Computed values

formula	space group	case	theory	result	experiment
ordered Sn0.625Ge0.375O	Imm2	ε_biax = +1.5% in the (001) plane	rVV10	atomic volume 18 Å^3/atom	-
GaAl2N3	P3m1	-	PBE	calculated smallest valence-to-conduction band gap at the same k-point 2.781 eV	GaAl2N3 (alloy, P63mc): band gap = 4.87 eV (film, optical transmittance and reflectance)